Simulation summary

We ran PET-OMat-S+D3(BJ) (machine-learned potential) on SnGe2N4 in P21/m and found that its shear modulus (VRH average) is 61.08 GPa, its E_VRH is 161.9 GPa, its highest Gamma-point phonon wavenumber of the calculated cell is 871.6 cm⁻¹, its Sn₃N₄–Ge₃N₄ mixing energy (P63/m endmembers as reference) is 32.94 meV per atom, its Poisson's ratio (Voigt–Reuss–Hill average) is 0.325 and its Vickers hardness (empirical model) is 9.224 GPa.
When ordered Sn₀.₃₇₅Ge₀.₃₇₅Si₀.₂₅ in No. 42 is calculated with PET-OMat-S (machine-learned potential), the bulk modulus B0 is 51 GPa.
When the (100) surface of Pd2GeSi in Pmn21 (5.2 Å film) is calculated with DFT-PBE, the work function is 4.52 eV.
We ran DFT (LDA) on the (110) surface of B2 CoAl in Pm-3m (3.9 Å film) and found that its work function is 4.95 eV.
When the (100) surface of NaAuO2 in C2/m (8.9 Å film) is calculated with DFT-PBE, the ionization potential is 5.51 eV.
When BiSbTe3 in P21/m is calculated with PBE+D3(BJ), the unit-cell edge length a is 7.499 angstrom, the unit-cell parameter b is 4.326 angstrom, the unit cell dimension c is 10.30 angstrom, the D_calc is 7.308 g/cc, the ⟨dNN⟩ is 3.034 angstrom and the lattice angle β of the conventional cell is 104.0 deg.
We ran DFT-HSE06 on a 2D slab of HfSnN₂Cl₂ and found that its calculated band-gap energy is 2.67 eV.
When a WGeSi(110) slab in No. 107 (slab thickness = 7.0 Å) is calculated with DFT-PBE, the work function is 4.35 eV.
We ran DFT (LDA) on a β-Ga₂O₃(100) slab (slab thickness = 6.1 Å) and found that its electron affinity χ is 5.63 eV. When it is measured, the electron affinity is 4 eV (single crystal, (100) face, photoemission spectroscopy).
We ran DFT-PBE on ScIn3O6 in R3 and found that its mean atomic volume is 12.9 Å³ per atom.
We ran PET-OMat-S (machine-learned potential) on a lead substitutional on zirconium in hafnium zirconium nitride HfZr₂N₃ in No. 164 (site fraction 1/8) and found that its substitution energy E_sub is 6.45 eV.
We ran DFT-PBEsol on the niobium tungsten telluride NbWTe₄ in No. 31 and found that its unit-cell edge length a is 3.491 angstrom, its unit-cell parameter b is 6.463 angstrom, its unit cell dimension c is 13.29 angstrom, its D_calc is 8.719 g/cc, its ⟨dNN⟩ is 2.744 angstrom and its mean interatomic distance between niobium and its 8 nearest neighbouring atoms is 2.823 angstrom.